First-principles data

[HISS] potassium gadolinium sulfide KGdS2 (R-3m), (11-20) surface, 6.1 Å thick layer: computed band gap = 2.8 eV; vs experiment: KGdS2 (R-3m): band gap 3.76 eV (doped, band edge in photoluminescence excitation)
[optPBE-vdW] barium tin oxide Ba2Sn3O8 (C2/m), (110) surface, 11.4 Å thick layer: computed band gap = 2.0 eV
[sX-LDA] NaBH4 (sodium tetrahydroborate) (P42/nmc): computed band gap = 7.0 eV
[HISS] Mn3FeNi2 (P4/mmm), (110) surface, 6.0 Å film: computed band gap = 0.0 eV
[HSE] MgCdS2 (Pmmn), (010) surface, 10.6 Å film: computed band gap = 2.4 eV
[HSE06+D3(BJ)] Nb2MoS5Se (Cm): computed band gap = 0.0 eV
[optB88-vdW] lanthanum yttrium copper silicide LaYCu2Si2, (11-20) surface slab, thickness t ≈ 8 Å (ordered-cell indices), Ag substitution at the outermost Cu sites: computed band gap = 0.0 eV
[HSE] Y4AsTe3(100) (I4/mmm), 15.0 Å thick layer: computed band gap = 0.0 eV
[HSE] ordered Mn2Ga0.5Al0.5(100) (Cmmm), 5.8 Å thick layer: computed band gap = 0.0 eV
[LDA] Pd-Ni compound Pd2Ni (I4/mmm), (001) surface, 21.8 Å thick layer: computed band gap = 0.0 eV
[r²SCAN+D3(BJ)-ATM+SOC] ZrNb3N4 (P-6m2), (11-20) surface, 6.0 Å film: computed band gap = 0.0 eV
[GGA-PBEsol] lanthanum gallium telluride La2GaTe (Cmcm): computed band gap = 0.0 eV
[HSE] Pt-Ni-Cu compound Pt2NiCu3 (I41/amd), (001) surface, 11.0 Å thick layer: computed band gap = 0.0 eV
[r²SCAN+SOC] La-Rh-In compound La2Rh2In (P4/mbm): computed band gap = 0.0 eV
[LDA] titanium vanadium arsenide TiVAs (P4/nmm), (101) surface, 9.5 Å thick layer: computed band gap = 0.0 eV
[HSE] Ta-W-Cr compound TaWCr2 (Fm-3m), (110) surface, 4.3 Å thick layer: computed band gap = 0.0 eV
[rev-vdW-DF2] GaCuOS (P21/c): computed band gap = 0.0 eV
[GW (G0W0@PBE)] YInSe3 (P21/m), (010) surface, 4.1 Å film: computed band gap = 3.8 eV
[r²SCAN+D3(BJ)-ATM] AlGeO3(11-20) (P-31m), 4.8 Å thick layer: computed band gap = 2.5 eV
[HSE] TiWNi2Si2 (P21/m): computed band gap = 0.0 eV
[HSE] GaO (gallium(II) oxide), (110) surface slab, ~9 Å thick, outermost Ga replaced by Al (remark: doubtful: a missing or small moment may come from starting with too little spin, or none): computed band gap = 0.0 eV
[r²SCAN+SOC] Zr-Au-In compound ZrAuIn (F-43m), (110) surface, 11.3 Å thick layer: computed band gap = 0.0 eV
[MS-B86bl] In6N3PAs2 (P31m): computed band gap = 0.0 eV
[HSE] cesium lithium titanium selenide Cs2Li2TiSe4 (C222): computed band gap = 3.0 eV